Task: estimate the r2SCAN+U result for TiGa₂CoO₆ (#146) (T = 300 K).
Answer: frequency below which phonons contribute 50% of κ_L 75 cm-1 and frequency below which phonons contribute 90% of κ_L 192 cm-1

Q: What does r2SCAN and PBEsol+U give for PdAlCr4S8 (I-4m2)?
A: The wavenumber of the most intense infrared band is 405 cm-1, the absolute infrared intensity of the most intense band is 1424 km/mol, the total infrared intensity is 3906 km/mol and the highest longitudinal-optic (LO) polar mode frequency is 421 cm-1.

Task: estimate the r2SCAN result for BiScB₂O₆ (#148) (T = 300 K).
Answer: third-order force as a percentage of the second-order force for classical thermal displacements 14, percentage contribution of four-phonon processes to the scattering of heat-carrying phonons 8 and tunnelling contribution as a percentage of thermal conductivity 10

Task: estimate the r2SCAN+U and HSE06 result for BaTi8O16 (P-1).
Answer: total (electronic + ionic) dielectric constant 41

Q: What does r2SCAN give for Ca3In2O6 (Pmc21)?
A: The dominant Raman mode frequency is 520 cm-1, the strongest Raman peak area as % of total spectral area is 22, the scattering efficiency per unit path length and solid angle of the strongest Raman peak is 55 ×10⁻⁹ per cm per sr, the total Raman scattering efficiency S is 250 ×10⁻⁹ per cm per sr and the isotropic average of the electronic dielectric tensor is 3.90.

Experimentally, ZnS (F-43m) has an electronic permittivity of 5.13.
Q: What does r2SCAN give for zinc blende ZnS (#216)?
A: The dE_g/dT at 300 K is -0.54 meV/K, the band gap ZPR is -128 meV, the band gap renormalization at 300 K is -232 meV, the temperature-induced bandgap shift from 0 K to 300 K is -104 meV and the isotropic average of the electronic dielectric tensor is 5.40.

Q: What does r2SCAN and r2SCAN+rVV10 give for SiP (#12)?
A: The high-frequency dielectric constant ε_∞ is 8.50, the ionic contribution to the dielectric constant is 0.84, the optical index n is 2.91, the Δn is 0.539, the sub-bandgap reflectance is 0.239 and the optical polarizability is 7.06 Å³ per formula unit.

Task: estimate the r2SCAN+SOC result for conduction electrons in SrBaGeO₄ (#19).
Answer: 300 K Seebeck coefficient when doped to 1e+18 carriers per cubic centimeter -379 μV K⁻¹, 300 K Seebeck coefficient when doped to 1e+19 carriers per cubic centimeter -191 μV K⁻¹ and 300 K Seebeck coefficient when doped to 1e+20 carriers per cubic centimeter -57 μV K⁻¹